{"formula": "GeS2", "sg": "P42/nmc", "case": "Bi substituting for Ge, 1 in 8", "xc": "r2SCAN+rVV10", "net spin magnetization integrated over the cell [μB]": 0.977, "highest spin magnetic moment among all atomic sites [μB]": 0.177}
{"formula": "tetragonal MgZnGa6", "sg": "P4/mmm, No. 123", "case": "Sn_Ga (next to 8 Ga, 2 Mg and 2 Zn), 1 out of 24", "xc": "r2SCAN", "c-axis lattice parameter [Å]": 8.071, "relative change in mean atomic volume [%]": 2.965}
{"formula": "orthorhombic Cd2ZnSe3", "sg": "Imm2, No. 44", "case": "(010) facet, 6.3 Å thick layer", "xc": "LDA", "calculated minimum direct energy gap [eV]": 1.381, "experimental value": "bulk Cd2ZnSe3 (alloy, P63mc): band gap = 1.99 eV (295 K, photoluminescence)"}
{"formula": "InGa4As3Sb2", "sg": "R3m", "case": "(11-20) surface, 6.3 Å film", "xc": "r2SCAN", "nearest-neighbor distance averaged over all atoms [Å]": 2.522, "extent of the slab's atomic coordinates along the surface normal [Å]": 4.890, "minimum distance between any two atoms [Å]": 2.422}
{"formula": "EuRu2As2", "case": "(101)-oriented film, roughly 8 Å in thickness, outermost As sites occupied by Si", "xc": "r2SCAN", "density of states within about 0.2 eV of the Fermi energy [states/eV per atom]": 0.902, "spin polarization near E_F [%]": 58.20, "highest spin magnetic moment among all atomic sites [μB]": 6.477}
{"formula": "orthorhombic LuFeO3", "sg": "Pnma", "case": "(100) surface, 8.3 Å film", "xc": "r2SCAN+rVV10", "ionization potential (IP) [eV]": 4.89}
{"formula": "La8PtAu2", "case": "(110)-oriented film, thickness ≈ 10 Å, indices referred to the ordered cell", "xc": "HSE06", "workfunction [eV]": 2.76}
{"formula": "LaPO4", "sg": "P21/c", "case": "neutral H interstitial, 24-atom cell", "xc": "HSE06", "calculated widest band gap in the vicinity of the Fermi level [eV]": 4.476, "calculated energy gap between occupied and unoccupied states [eV]": 2.228, "net spin magnetization integrated over the cell [μB]": 1, "highest spin magnetic moment among all atomic sites [μB]": 0.136, "experimental value": "undoped LaPO4 (P21/c): optical gap = 8.0 eV (host exciton creation energy near 10 K)"}
{"formula": "trigonal Zr2Pt3S5Se5", "sg": "P3m1, No. 156", "xc": "rVV10", "remark": "doubtful: the average over energy may be far from the value at the Fermi level itself, and can even change the other way", "density of states within about 0.4 eV of the Fermi energy [states/eV per atom]": 0.161}
{"formula": "TlSe-type InGaTe2", "sg": "I4/mcm", "case": "(100) surface, 12.4 Å film", "xc": "HSE06", "calculated minimum direct energy gap [eV]": 0.595}
{"formula": "monoclinic NaAlP2Se6", "sg": "C2, No. 5", "xc": "rVV10", "lowest optical-branch frequency at the BZ center (negative for an imaginary mode) [cm-1]": 55.42}
{"formula": "Au7AgGa2Sb2", "sg": "I4/mmm", "case": "neutral Au vacancy (10-fold site), 24-atom cell, from the pure elements", "xc": "PET-OMAD-S (machine-learned potential)", "E_f [eV]": 0.83}
{"formula": "tetragonal TaTi4C5", "sg": "I4/m, No. 87", "case": "(001) facet, 4.3 Å thick layer", "xc": "PBEsol", "specific surface energy [J/m²]": 2.09}
{"formula": "monoclinic AsSb5", "sg": "Cm, No. 8", "xc": "r2SCAN-L", "calculated electronic band gap [eV]": 0.00}
{"formula": "tetragonal ScAl2Si", "sg": "I-4m2, No. 119", "case": "Pb_Si, 20% Pb substitution", "xc": "HSE06", "density of states within about 0.4 eV of the Fermi energy [states/eV per atom]": 0.308}
{"formula": "monoclinic Ni2GaP", "sg": "P21/c, No. 14", "xc": "MACE-MPA-0 (machine-learned potential)", "lowest optical-branch frequency at the BZ center (negative for an imaginary mode) [cm-1]": 92.12}
{"formula": "monoclinic Ga5AlN2As4", "sg": "Cm, No. 8", "xc": "PBEsol", "remark": "doubtful: it relaxed to a cell whose proportions differ from the given one's by over 8%", "density of states within about 0.4 eV of the Fermi energy [states/eV per atom]": 0.039}
{"formula": "NaLi2Sb", "sg": "Fm-3m", "case": "(110) surface, 7.2 Å film", "xc": "HISS+SOC", "remark": "doubtful: it includes the strain energy of another functional's geometry", "specific surface energy [J/m²]": 0.56}
{"formula": "Ta3Au2", "sg": "I4/mmm", "xc": "r2SCAN", "density of states within about 0.4 eV of the Fermi energy [states/eV per atom]": 0.558, "G_H [GPa]": 73.35, "aggregate Young's modulus Y (VRH) [GPa]": 197.2, "VRH Poisson's ratio": 0.344, "polycrystalline P-wave velocity [km s⁻¹]": 4.171, "transverse wave speed c_T in a polycrystalline solid [km s⁻¹]": 2.034}
{"formula": "hexagonal Zr4InSiC2", "sg": "P-6m2, No. 187", "case": "(11-20) facet, 6.6 Å thick layer", "xc": "r2SCAN", "workfunction [eV]": 3.00}
{"formula": "tetragonal ErPdAsP", "sg": "P4/nmm, No. 129", "case": "(100) facet, 3.9 Å thick layer", "xc": "PBEsol+SOC", "magnetic moment [μB per atom]": 0.60}
{"formula": "cubic Pd3In", "sg": "Pm-3m, No. 221", "xc": "HSE12s", "calculated electronic band gap [eV]": 0.00}
{"formula": "NaGeBiTe3", "sg": "P3m1", "case": "(11-20) surface, 4.3 Å film", "xc": "HISS", "conduction band minimum below the vacuum level [eV]": 3.14}
{"formula": "orthorhombic ScAg2CoF7", "sg": "Imma, No. 74", "case": "Ca_Sc, 1 out of 4", "xc": "PBEsol", "remark": "not the ground state; doubtful: the cell isn't fully relaxed", "net spin magnetization integrated over the cell [μB]": 13, "highest spin magnetic moment among all atomic sites [μB]": 2.740}